Task: estimate the MVS result for Cd substituting for Mo in scheelite-type BaMoO4 (I41/a) (1 in 4).
Answer: net spin moment of the cell 4 μB and largest spin moment on one atom 0.755 μB

Q: What does r²SCAN give for Au4Si(001) surface (C222_1) (11.7 Å film)?
A: The surface energy is 0.93 J/m2.

Task: estimate the r2SCAN+D3(BJ)-ATM result for N substituting for O in YOCl (R-3m) (1 in 8).
Answer: net spin moment of the cell 1 μB and largest spin moment on one atom 0.679 μB

Task: estimate the GGA-PBEsol result for MoRuNi(010) surface (P2_1/m) (4.2 Å film).
Answer: density of states within about 0.2 eV of the Fermi level 1.243 states/eV per atom

Task: estimate the MACE-MPA-0 (machine-learned potential) result for TbB2 (P6/mmm).
Answer: formation energy -0.55 eV/atom

Measurements on NaCNS (Pnma) find a = 13.38, b = 4.09, c = 5.66 Å (diffraction, on the paper's own axes).
Task: estimate the HSE result for NaCNS (Pnma).
Answer: lattice constant a 13.48 Å, lattice constant b 4.106 Å and lattice constant c 5.664 Å

Q: What does PET-OMAD-S (machine-learned potential) give for SrRu2GeAs (I4mm)?
A: The lowest optical phonon at the zone centre (negative if imaginary) is 117.4 cm⁻¹.

Task: estimate the HSE result for Y2SnC(10-10) surface (P6_3/mmc) (15.5 Å film) (remark: doubtful: it includes the strain energy of another functional's geometry).
Answer: surface energy 1.38 J/m2

Q: What does PBEsol+SOC give for Sr2NiSi3 (Pmm2)?
A: The density of states within about 0.4 eV of the Fermi level is 0.431 states/eV per atom.

Task: estimate the PBEsol+D3(BJ) result for HgZn2S3 (Fdd2) (remark: doubtful: it includes the strain energy of another functional's geometry).
Answer: formation energy -0.66 eV/atom

Q: What does r2SCAN+SOC give for the point defect Ta_{Nb} in Ti4Nb4Rh (I4/mmm) (1 in 12) (remark: doubtful: it includes the strain energy of another functional's geometry)?
A: The substitution energy is 0.08 eV.

Task: estimate the GGA-PBEsol result for the point defect Sc_{Zr} (site 3 of 3) in Hf2Zr6CN7 (P-1) (1 in 12).
Answer: density of states within about 0.4 eV of the Fermi level 0.289 states/eV per atom

Q: What does HSE give for the point defect W_{Hf} in tetragonal hafnium oxide (25% W) (remark: doubtful)?
A: The largest spin moment on one atom is 1.154 μB.

Task: estimate the r²SCAN result for Fe4CoNi3Pt4 (Imm2).
Answer: formation energy -0.20 eV/atom

Task: estimate the optB86b-vdW+SOC result for a (001) film of NbRh (about 11 Å thick).
Answer: work function 4.53 eV

Task: estimate the PET-OMat-S (machine-learned potential) result for the point defect Ga_{Pt} in fct CoPt (1 in 16).
Answer: substitution energy -0.34 eV